DFT results

1. KTh₂PaAs₄ in R-3m, #166: DFT-r2SCAN V/N 29.2 Å³ per atom
2. Si: the Si(001) surface with 1 As, 1 P, 1 Si and 2 H added, structure ab8caf: PBEsol energy relative to the initial configuration -0.70 eV
3. WOS₂ in Pmn2₁, #31: DFT-HSE06 calculated band gap E_g 1.49 eV
4. 12R-BaFeO₃: r2SCAN+U net spin moment 0.50 μB per atom; vs observed: BaFeO3 (cubic perovskite, Pm-3m): saturation moment per atom = 0.7 μB (powder, in a saturating field, magnetisation)
5. Pb(HF₂)F in P2₁/m, #11: r2SCAN+rVV10 formation enthalpy -2.22 eV per atom
6. Rb₂MgCl₄ in I4/mmm, #139: DFT-r2SCAN self-trapping energy of the hole polaron 0.99 eV, self-trapped hole (STH) level above E_v 2.77 eV, activation energy for hole hopping 0.25 eV
7. FeCrF4 in C2/m: DFT-r2SCAN volumetric mass density 4.10 g cm⁻³, signed distance to the hull of all other phases (positive above) 125 meV/atom, cohesion energy 4.48 eV per atom
8. NbOCl3 in C2/c, (010) surface: r2SCAN+rVV10 (remark: perhaps lowered by a distortion) E_surf 0.17 J/m²
9. CaBPO₅ (calcium borophosphate) in P3₁21, #152: DFT-r2SCAN volumetric mass density 3.16 g cm⁻³, signed distance to the hull of all other phases (positive above) -11 meV/atom, cohesion energy 6.11 eV per atom; vs observed: density = 3.106 g/cm³ (hexagonal)
10. Ba₂MgSeO₆ in Fm-3m, #225: r2SCAN+rVV10 calculated band gap E_g 1.56 eV
11. GaAs:Zn (N_Zn = 10^20 cm⁻³, T_growth = 900 °C, anion share = 0.7): r2SCAN (remark: in holes, at the solubility limit) common logarithm of the doping limit per cubic centimetre 20.75
12. AuPbSn in P6₃mc, #186: r2SCAN+rVV10 V/N 27.0 Å³ per atom